DFT results

ordered In0.5Ga0.5 in #63 by LAK → DOS within ~0.2 eV of EF 0.380 states/eV per atom, mean Fermi velocity ⟨vF⟩ 12.31 10⁵ m/s
Ba2SiGeO6 in P21 by PBE0 → theoretical bandgap 6.5 eV
Rb2Ca2AsSb in #99 by r²SCAN → theoretical lowest direct bandgap 1.941 eV
Ag2In2SeSTe2 in #5 by MS-PBEl → hole conductivity effective mass (directional harmonic mean) 0.132 m0
Hf3Se4Te2 in P-3m1 by DFT-LDA → theoretical bandgap 0.0 eV
Ba4PtP in #10 by WC → theoretical bandgap 0.0 eV
Ba2Br5 in Ibam, -1.5% biaxial strain in the (001) plane by vdW-DF-cx (remark: doubtful) → DOS within ~0.4 eV of EF 0.243 states/eV per atom
rutile NbO2 in #136 by TM → DOS within ~0.2 eV of EF 0.479 states/eV per atom
Ga4NP2Bi in R3m by GGA-PBEsol → DOS within ~0.2 eV of EF 0.236 states/eV per atom
ZnAl2Se4 in #121, +1% equibiaxial strain in (110) by HSE → volume per atom 25 A^3/atom; vs measured: unstrained ZnAl2Se4 (I-4): volume 23.58 Å³/atom (diffraction)
HfZrMoRh in #216 by optB88-vdW → DOS within ~0.2 eV of EF 0.812 states/eV per atom, mean Fermi velocity ⟨vF⟩ 3.990 10⁵ m/s
LaCdSi2 in #164 by SCAN (remark: doubtful: it includes the strain energy of another functional's geometry) → ΔEf -0.4 eV/atom